First-principles data

DFT-r2SCAN gives the Ti₅GaSb₂(211) surface (space group I4/mcm) a surface energy σ of 1.8 J m⁻².

DFT-r2SCAN predicts that Sc₆NiSb₂ (space group P6̄2m) has a largest atom-resolved magnetic moment of 0.44 Bohr magnetons, a magnetisation μ0M of 0.25 T, a spin polarization ratio at the Fermi energy (absolute value) of 32 % and a magnetic energy difference ΔE = E_other − EFM (lowest-energy other order) of 10.7 meV per magnetic atom.

rev-vdW-DF2 predicts that CdI2-type silicon(IV) sulfide (space group P3̄m1) has an atomic volume of 18 A^3/atom. Experimentally, SiS2 (I-42d) has a volume of 21.34 Å³/atom (diffraction).

DFT-r2SCAN gives the SrZnB₂O₅(201) surface (space group C2) a surface energy σ of 0.8 J m⁻².

r2SCAN+rVV10 gives inverse perovskite Ca₃SnO (NSP calculation) a theoretical direct band gap of 0.11 eV.

DFT-HSE06 gives ScAl3N4 (space group Cm) a theoretical direct band gap of 5.09 eV.

r2SCAN+rVV10 gives Cu₈Cd₃PdSn₄Te₈Se₈ (space group Imm2) an atomic volume of 26 A^3/atom.

the study of adsorption in HSE06+D4 (starting from r2SCAN's structures) gives the (100) surface of Ti5SiSb2 (space group I4/mcm) a ΔE_H* (HSE06+D4) of -1.39 eV, a HSE06-D4 adsorption energy of CO of -3.60 eV and a hydrogen adsorption energy minus CO adsorption energy from HSE06 with the D4 dispersion correction of 2.21 eV.

r2SCAN+rVV10 predicts that cubic perovskite BaNbO3 (space group Pm-3m) has a net spin moment of 0.0 μ_B/atom.

DFT-r2SCAN gives the AgCdInSe₃(010) surface (space group Cm) (remark: on (010), next to In and Se) a kinetic barrier to dissociation of surface-bound H₂ with the r2SCAN meta-GGA of 0.89 eV, a dissociative adsorption barrier of gas-phase H₂ (r2SCAN) of 0.829 eV, an E_ads(dissociated H₂, adjacent fragments, r2SCAN) of 0.30 eV and a DFT-r2SCAN transition-state energy for bond cleavage in H₂ of 0.83 eV.

DFT-r2SCAN gives ScNiP (space group Pnma) a surface energy for the energetically favored orientation and termination of 1.40 J m⁻² and a work function Φ for the most stable facet and termination of 3.77 eV.

DD-RSH-CAM with spin-orbit coupling gives sodium yttrium diphosphate (space group P2₁/m) a theoretical excess of the smallest direct bandgap over the fundamental bandgap at the DD-RSH-CAM level of 0.00 eV.